HSE06 run on Cu4TiTe4 in I-42m finished: calculated minimum direct energy gap = 1.84 eV, calculated band gap with SOC = 1.44 eV
RPBE run on Y2Zn17 in R-3m, (11-20) surface plane, slab: large (remark: relaxed again to a volume 8% larger than its try's) finished: Cl adsorption energy (RPBE) = -2.08 eV, ΔE_OH* (RPBE) = -1.50 eV, energy of adsorption of Cl minus that of OH using the Hammer–Hansen–Nørskov revised PBE (RPBE) functional = -0.574 eV
r2SCAN run on ThW2Si2C in P4/mmm, (103) surface plane finished: E_surf = 2.02 J/m²
r2SCAN run on CaAl2O4 (monocalcium aluminate) in P63 finished: bulk modulus K = 85 GPa
r2SCAN run on Ba3ZnNb2O9 (barium zinc niobate) in P-3m1, (01-12) surface plane finished: valence band maximum below the vacuum level = 5.70 eV
r2SCAN run on Hf2O in Pnnm, (120) surface plane finished: E_surf = 1.93 J/m²
r²SCAN+rVV10 run on TlZnScS3 in Cmcm finished: bulk modulus K = 42 GPa
r2SCAN run on UB4 in P4/mbm finished: maximum local magnetic moment = 1.85 μ_B, saturation magnetization = 0.00 T, absolute value of the spin polarization at EF = 0.00 %, energy of the lowest non-ferromagnetic order relative to the ferromagnetic state = -47 meV per magnetic atom
optB86b-vdW run on Ag3BiCl6 in R-3 finished: mean atomic volume = 25.7 Å³ per atom
r2SCAN run on MnPt4 in I4/m, (231) surface finished: E_surf = 1.80 J/m²
r²SCAN+D4 run on Mo2TeSe3 in P3m1 finished: mean atomic volume = 21.9 Å³ per atom
r2SCAN run on HfW2 in I4/mmm, (101) surface plane finished: work function Φ = 4.11 eV
derived from HSE06, and from the study of doping limits (r²SCAN+rVV10, against HSE06's band edges) run on Cd3TeSe2 in Cc finished: Fermi energy range ΔEF between the two doping limits = 2.22 eV
r2SCAN run on HoAuIn in P-62m finished: mean atomic volume = 22.4 Å³ per atom; vs observed: volume = 22.02 Å³/atom (diffraction)
the study of a defect (r²SCAN+rVV10, against HSE06's band edges, with one trapped carrier's self-interaction removed) run on BiS2 (bismuth disulfide) in C2/m, Bi-site Th (ThBi) finished: formation energy of the defect with the Fermi level at mid-gap, under growth conditions that favour it = 0.78 eV
r2SCAN run on hexagonal titanium diboride finished: mass per unit volume = 4.52 g/cm^3, decomposition energy ΔEd (compound minus competing phases) = -258 meV per atom, cohesive energy = 6.80 eV/atom, electronic density of states at the Fermi level N(EF) = 0.12 per eV per atom; vs observed: density = 4.5 g/cm³ (pore-free), cohesive energy = 445 kcal/mol (derived from formation enthalpy at 298 K)
r²SCAN, against HSE06's band edges run on Ca3MoO6 in R-3, Mg in an interstitial position (Mg(i)) finished: defect donor level below the conduction band edge = 0.59 eV, deepest defect level measured from the nearest band edge = 0.87 eV
r²SCAN+rVV10 run on pyrite-type MgSe2 in Pa-3 (remark: no self-trapped carrier was found) finished: stabilisation energy of the self-trapped hole relative to the delocalised hole = 0.00 eV
PBEsol run on LiCa2Cu2 in Cmmm finished: mean atomic volume = 23.0 Å³ per atom
r2SCAN run on Pr9In3N2 in P-3m1 finished: ΔEf = -0.78 eV/atom
r2SCAN run on RbSr(CO3)F in P-6m2, (11-20) surface finished: E_surf = 0.51 J/m²
r2SCAN run on ScGe (scandium monogermanide) in Pnma finished: ΔEf = -0.88 eV/atom
r²SCAN+rVV10 run on Hf2Ti3N4 in P-3m1 finished: bulk modulus K = 247 GPa
r²SCAN, for its lowest face run on Sc5Ru in C2/m finished: surface energy = 1.09 J/m², Φ = 3.09 eV
r2SCAN run on Nb36RhSi23 in Pmm2 finished: bulk modulus K = 204 GPa
r²SCAN, against HSE06's band edges run on Ba3Y2O6 in I4/mmm, Y-site Mg (MgY) finished: acceptor charge transition level referenced to the VBM = 0.91 eV, deepest defect level measured from the nearest band edge = 0.91 eV, defect-related photoluminescence (PL) peak energy = 1.88 eV, classical capture barrier height in the configuration coordinate diagram = 0.74 eV
HSE06 run on Zn7Ni8SnO16 in R-3m finished: maximum local magnetic moment = 1.71 μ_B, saturation magnetization = 0.00 T, energy of the lowest non-ferromagnetic order relative to the ferromagnetic state = -8 meV per magnetic atom
r2SCAN run on Lu2CoAl3 in P63/mmc finished: energy cost of the most favourable interchange of two atoms of different species = 0.39 eV
PBEsol run on HfTa2C2 in Immm, (001) surface plane finished: work function Φ = 2.78 eV
r2SCAN run on NiIrP in Pnma finished: mean atomic volume = 12.7 Å³ per atom
r2SCAN run on Hf5TiN5 in C2/m finished: mean atomic volume = 12.2 Å³ per atom
r²SCAN+rVV10 run on CuGaTeSe in I212121 finished: bulk modulus K = 64 GPa